SnWO5 (Pm) | r²SCANh | calculated band-gap energy 2.8 eV
Ga2AlAs3 (Imm2), (100) surface, 10.2 Å film | rSCAN | calculated band-gap energy 1.1 eV
Co4HfZrSiGe3 (Amm2) | DFT-PBE | calculated band-gap energy 0.0 eV
CuNi2I6 (C2/m), free-standing 2D crystal, 1 layer | PBE+D3(BJ) (remark: not the ground state) | calculated band-gap energy 0.0 eV
In5AlN6 (P31m) | HSE06@PBE | calculated band-gap energy 1.2 eV
TiO2-II (Pbcn), (001) surface, 7.3 Å film | PBE+U | calculated band-gap energy 2.2 eV; vs measured: TiO2 (Pbcn): optical gap 3.18 eV (nanostructure, roughly, taken as an indirect gap, at an unstated temperature, by EELS and diffuse reflectance, on a nanocrystalline powder)
Mg2SnO4 (Pbam) | hybrid DFT (HSE06) | calculated band-gap energy 4.3 eV
TaSnSe4 (C2/m) | r²SCAN+rVV10 | calculated band-gap energy 0.0 eV
SnSi (100) (I-4m2), 13.4 Å film | RPBE | calculated band-gap energy 0.0 eV
β-CuCl (11-20), 5.6 Å film | PBE+D3(BJ) | calculated band-gap energy 2.1 eV; vs measured: bulk CuCl (F-43m): band gap 3.39 eV (2 K)
WS2, free-standing 2D crystal | HSEsol | calculated band-gap energy 2.5 eV
Ti2SO (010) (Imm2), 9.2 Å film | DFT-PBEsol | calculated band-gap energy 0.0 eV
Mg3ZnO4 (Pm) | PW91 | calculated band-gap energy 2.5 eV
Cd2Mg3Hg5S8TeSe (Pm) | r²SCANh (remark: doubtful: the step to a band edge, which was taken from another method's bands, may not hold here) | calculated band-gap energy 0.3 eV
Zn3Si2GeN6 (10-10) (P31m), 4.7 Å film | DFT-PBE | calculated band-gap energy 1.0 eV
wurtzite GaN (10-10), 8.4 Å film | HSE06@PBE | calculated band-gap energy 2.6 eV; vs measured: bulk GaN (wurtzite, P63mc): band gap 3.4 eV (optical)